When the (11-20) surface of YAgOSe (space group R-3m, #166) (9.9 Å thick layer) is calculated with DFT-LDA, the calculated band gap is 0.9 eV.
We ran HSE06 hybrid DFT on Cr3FeCo8 (space group Cm, #8) and found that its calculated band gap is 0.0 eV.
We ran GGA-PBEsol on the (10-10) surface of Sr5Mg (space group R32, #155) (4.0 Å thick layer) and found that its calculated band gap is 0.0 eV.
When HfZrTi2Fe4Ir4Ga4 (space group I-42m) is calculated with HSE06 hybrid DFT, the calculated band gap is 1.3 eV.
When Ta4FePt (space group P4/mcc) is calculated with HSE06 hybrid DFT, the calculated band gap is 0.0 eV.
We ran HSE06 hybrid DFT on the (100) surface of TlCuBiCl6 (space group C2, #5) (3.5 Å thick layer) and found that its calculated band gap is 2.3 eV.
When the (010) surface of ZrTi4Ir (space group C2/m, #12) (6.7 Å thick layer) is calculated with r2SCAN meta-GGA, the calculated band gap is 0.0 eV.
We ran HISS on the (110) surface of TaMn4Al3 (space group P4/mmm, #123) (6.3 Å thick layer) and found that its calculated band gap is 0.0 eV.
We ran GGA-PBEsol on the (11-20) surface of LaYGeSe (space group R3m, #160) (6.3 Å thick layer) and found that its calculated band gap is 0.0 eV.
We ran HSE12s on the (001) surface of SrMg4Ag2 (space group P4_2/mnm, #136) (11.4 Å thick layer) and found that its calculated band gap is 0.0 eV.
We ran rSCAN on the (001) surface of scheelite-type BaWO4 (space group I41/a) (12.5 Å film) and found that its calculated band gap is 5.0 eV.
We ran HSE12s on Ba4Zn (space group I4/m) and found that its calculated band gap is 0.0 eV.
When the (001) surface of rock-salt SrS (space group Fm-3m) (12.0 Å film) is calculated with HSE06 hybrid DFT, the calculated band gap is 3.5 eV. Measurements on bulk SrS (Fm-3m) find a band gap of 4.32 eV (an indirect gap, at an unstated temperature).
When the (11-20) surface of Co2PtNiCu4 (space group P3m1) (3.8 Å film) is calculated with HISS, the calculated band gap is 0.0 eV.
When Zn3TeSe2 (space group I2_12_12_1, #24) is calculated with GGA-PBEsol, the calculated band gap is 0.6 eV.
When the (10-10) surface of Sr2Ni3 (space group P-3m1, #164) (7.0 Å thick layer) is calculated with WC, the calculated band gap is 0.0 eV.